Within r²SCAN+rVV10, the ordered inverse spinel Mg2SnO4(001) surface [P4122] (remark: may be polar) is found to have an E_surf of 2.2 J m-2.
Within r²SCAN, tetragonal HfMnBi [P4/nmm] is found to have a bulk elastic modulus of 85 GPa.
Within a search for surface states (r²SCAN), tetragonal ordered BeSe0.5S0.5 [I-42d] (remark: may differ on a face or cut of like energy) is found to have a calculated extension of empty surface states into the gap from the conduction band edge of 0.23 eV, a calculated in-gap extent of occupied surface states above the bulk VBM of 0.00 eV and a calculated energy range of the band gap covered by surface states of 0.23 eV.
Rb4BaCaH8 [Pmna] was studied in r²SCAN, where its ρ equals 2.59 g/cm³, its energy above the lowest-energy combination of other phases equals 58 meV/atom and its energy of cohesion equals 2.21 eV atom⁻¹.
orthorhombic Zr2NbGe2 [Cmmm] was studied in r²SCAN, where its total magnetic moment per atom equals 0.0 μB per atom.
Within r²SCAN+D4, monoclinic Cd(NH3)2F2 [C2/m] is found to have a bulk elastic modulus of 48 GPa.
hexagonal Ti5Ta3Al2B8C2 [P63/mmc] was studied in r²SCAN, where its bulk elastic modulus equals 227 GPa.
rhombohedral AcGaO3 [R-3c] was studied in HSE, where its calculated E_gap equals 4.9 eV.
Ir5Al4Si2 [P-3m1] was studied in r²SCAN, where its bulk elastic modulus equals 233 GPa.
rhombohedral Ca2Sc8N9 [R-3m] was studied in r²SCAN, where its formation energy from the elements equals -1.9 eV atom⁻¹.
Within HSE, rhombohedral KTiO(OH)3 [R-3c] is found to have a volume per atom of 14 Å^3/atom.
trigonal Pd5Al4Sn2 [P-3m1] was studied in r²SCAN, where its volume per atom equals 16 Å^3/atom.
Within r²SCAN, tetragonal CsCu6P2 [P4/mmm] is found to have a volume per atom of 18 Å^3/atom.
Within HSE, hexagonal Li3N [P63/m] is found to have a total magnetic moment per atom of 0.0 μB per atom.
calcite-type InBO3 was studied in r²SCAN+rVV10, where its volume per atom equals 10 Å^3/atom. In experiments on it, the volume is 10.36 Å³/atom (296 K, diffraction).
Within G0W0@r²SCAN (with r²SCAN's spin-orbit coupling added), tetragonal Cs2CaH4 [I4/mmm] is found to have a calculated spin-orbit-corrected G0W0 minimum direct gap of 5.59 eV and a calculated difference between the direct and fundamental band gaps (G0W0+SOC) of 0.03 eV.